Calculated properties

When A-type Lu2O3 (P-3m1) is calculated with GGA-PBEsol, the volume is 13 Å³ per atom. Measurements on Lu2O3 (I213) find a volume of 13.94 Å³/atom (diffraction).
We ran PET-OMat-S (machine-learned potential) on La2Ni2Sn2SiGe (Amm2) (1 + 1 superlattice) and found that its volume is 21 Å³ per atom.
We ran MACE-MPA-0 (machine-learned potential) on Ti3Mn3O (P-31m, trigonal) (2/2 superlattice) and found that its volume is 16 Å³ per atom.
We ran r²SCAN on BaSrAg4Al2 (Amm2, orthorhombic) (1/1 superlattice) and found that its volume is 25 Å³ per atom.
We ran r²SCAN on zinc-blende CdSe (F-43m) and found that its volume is 29 Å³ per atom. Experimentally, CdSe (P63mc) has a volume of 28.05 Å³/atom (diffraction).
When LiSmTeSe (R3m, rhombohedral) (1/1 superlattice) is calculated with r²SCAN, the volume is 27 Å³ per atom.
When WGe2 (tungsten digermanide) (I4/mmm, tetragonal) is calculated with PET-OMat-S (machine-learned potential), the volume is 15 Å³ per atom.
We ran GGA-PBEsol on D019 Ni3Sn and found that its volume is 12 Å³ per atom. Measurements on it find a volume of 12.89 Å³/atom (diffraction).
We ran r²SCAN on Nb4Co4InGa (P4/m) (1 + 1 superlattice) and found that its volume is 15 Å³ per atom.
We ran HSE on Zn2SnGeAs4 (I-4, tetragonal) (1/1 superlattice) (remark: doubtful: a label or description may not fit the structure that was computed) and found that its volume is 24 Å³ per atom.
When CdZn2BiSb (P-3m1, trigonal) (2/2 superlattice) is calculated with GGA-PBEsol, the volume is 24 Å³ per atom.
When TiPd2Al (P63/mmc, hexagonal) is calculated with r²SCAN, the volume is 16 Å³ per atom.